DFT results

| Compound | Symmetry | observed | Method | Remark | Average volume per atom [Å3/atom] |
|---|---|---|---|---|---|
| Na2ZnTiSSe3 | Cm | - | GGA-PBEsol | - | 23.8 |
| Cd4AsSe2I | No. 82 | - | r²SCAN | - | 31.2 |
| La2AsSe | No. 15 | - | PET-OMAD-S (machine-learned potential) | - | 28.2 |
| Sr4MgZnSb4 | Cm | - | MACE-MPA-0+D3(BJ) (machine-learned potential) | doubtful: it relaxed to a cell whose proportions differ from the given one's by over 8% | 31.3 |
| Cu2Al | P-3m1 | - | PET-MAD-S 1.6 (machine-learned potential) | - | 12.3 |
| TiSn7O16 (titanium tin oxide) | No. 5 | - | rigid-ion Morse (force field) | - | 11.7 |
| GaSi2P | No. 122 | - | GGA-PBEsol | - | 19.9 |
| MoPd3Rh5 intermetallic | No. 44 | - | MACE-MPA-0 (machine-learned potential) | - | 14.7 |
| Y2FeCo3 intermetallic | No. 194 | - | GGA-PBEsol | - | 14.9 |
| CuInSnSe4 (copper indium tin selenide) | No. 74 | - | PET-OMAD-S (machine-learned potential) | - | 23.7 |
| CuCoCl3Br | No. 1 | - | GGA-PBEsol | doubtful | 25.3 |
| In2Te5 (indium telluride) | No. 12 | In2Te5 (C2/c): volume = 35.19 Å³/atom (diffraction) | PET-OMAD-S+D3(BJ) (machine-learned potential) | - | 30.4 |
| NiPt3TiSi3 (nickel platinum titanium silicide) | No. 35 | - | GGA-PBEsol | - | 13.7 |
| HfZrCo2Ni2In2 | No. 115 | - | r²SCAN | - | 15.5 |
| Zr3RuLi2 | P4/mmm | - | mBEEF | - | 17.9 |
| NiCu5 | C2/m | - | GGA-PBEsol | - | 11.1 |